Calculated properties

formula	space group	system	method	result	experimental value
hexagonal AsCa	P6_3/mmc	initial structure: NiAs type	DFT (PBEsol)	average volume per atom 25.4 Å3/atom	AsCa (P-62m): volume = 26.39 Å³/atom (diffraction)
cubic F6MgMo	Fm-3m	-	DFT (r2SCAN)	net magnetization 0.25 μ_B/atom	-
Y4Co4InGa	C2	no spin	hybrid DFT (HSE06)	average volume per atom 19.0 Å3/atom	-
YPtMn	Pmma	on the lattice of YNiMn	DFT (PBEsol)	DOS within ~0.2 eV of E_F 0.730 states/eV per atom	-